First-principles data

According to r2SCAN, GdZn3 intermetallic in Pm-3m, cubic has a maximum local moment m_max of 7.39 Bohr magnetons, a saturation magnetization of 0.00 T, an absolute DOS spin polarization at EF of 0.0 % and an energetic preference for ferromagnetism over the lowest-lying alternative ordering of -98 meV per magnetic atom.

According to r2SCAN+U+rVV10, Mn3O(OH)5 in P1, triclinic has a maximum local moment m_max of 4.23 Bohr magnetons, a saturation magnetization of 0.00 T and an energetic preference for ferromagnetism over the lowest-lying alternative ordering of -8 meV per magnetic atom.

According to HSE06, the thallium tungsten fluoride TlWF6 in R-3m, rhombohedral has a maximum local moment m_max of 0.44 Bohr magnetons and a saturation magnetization of 0.08 T.

At the r2SCAN+U level, Sr2Co2O5 in P4/nbm shows a maximum local moment m_max of 2.73 Bohr magnetons, a saturation magnetization of 0.00 T and an energetic preference for ferromagnetism over the lowest-lying alternative ordering of -268 meV per magnetic atom. Measurements on SrCoO2.5 (Ima2) find an ordered moment of 3.12 μB (for Co, give or take 0.13, the larger of two, on the octahedral site, at 10 K, by neutron diffraction, on a powder).

At the PBE level, Eu4O3Cl2 in P-3m1, trigonal shows a maximum local moment m_max of 6.47 Bohr magnetons, a saturation magnetization of 0.00 T, an absolute DOS spin polarization at EF of 0.0 % and an energetic preference for ferromagnetism over the lowest-lying alternative ordering of -3 meV per magnetic atom.

According to r2SCAN, the strontium manganese oxide Sr2Mn2O5 in Pbam, orthorhombic has a maximum local moment m_max of 3.07 Bohr magnetons, a saturation magnetization of 0.00 T and an energetic preference for ferromagnetism over the lowest-lying alternative ordering of -80 meV per magnetic atom. Measurements on Sr2Mn2O5 (Pbam) find an ordered moment of 3.44 μB (for Mn, 20 K, neutron powder diffraction).

According to PBE, Gd2CO in I41/amd, tetragonal has a maximum local moment m_max of 6.86 Bohr magnetons, a saturation magnetization of 2.54 T, an absolute DOS spin polarization at EF of 50 % and an energetic preference for ferromagnetism over the lowest-lying alternative ordering of 1 meV per magnetic atom.

At the PBE level, Pt2NiAl intermetallic in P4/mmm, tetragonal shows a maximum local moment m_max of 0.49 Bohr magnetons, a saturation magnetization of 0.14 T, an absolute DOS spin polarization at EF of 28 % and an energetic preference for ferromagnetism over the lowest-lying alternative ordering of 11 meV per magnetic atom.

According to r2SCAN+U, the lithium nickel fluoride Li4Ni3F12 in P-1, triclinic has a maximum local moment m_max of 1.71 Bohr magnetons, a saturation magnetization of 0.00 T and an energetic preference for ferromagnetism over the lowest-lying alternative ordering of -6 meV per magnetic atom.

At the r2SCAN level, the lithium yttrium rhodium silicide LiY4RhSi4 in C2/m, monoclinic shows a maximum local moment m_max of 0.22 Bohr magnetons, a saturation magnetization of 0.09 T, an absolute DOS spin polarization at EF of 5 % and an energetic preference for ferromagnetism over the lowest-lying alternative ordering of 0.0 meV per magnetic atom.

At the PBE level, cubic perovskite KNiF3 in Pm-3m, cubic shows a maximum local moment m_max of 1.56 Bohr magnetons, a saturation magnetization of 0.00 T and an energetic preference for ferromagnetism over the lowest-lying alternative ordering of -187.4 meV per magnetic atom. As measured, it has an ordered moment of 1.9 μB (perovskite, for Ni, neutron diffraction).

According to r2SCAN, the lithium manganese arsenide LiMnAs in P4/nmm, tetragonal has a maximum local moment m_max of 4.06 Bohr magnetons, a saturation magnetization of 0.00 T, an absolute DOS spin polarization at EF of 0.0 % and an energetic preference for ferromagnetism over the lowest-lying alternative ordering of -262.9 meV per magnetic atom. Experiment gives it an ordered moment of 3.72 μB (tetragonal, antiferromagnetic, for Mn, 1.6 K, neutron powder diffraction).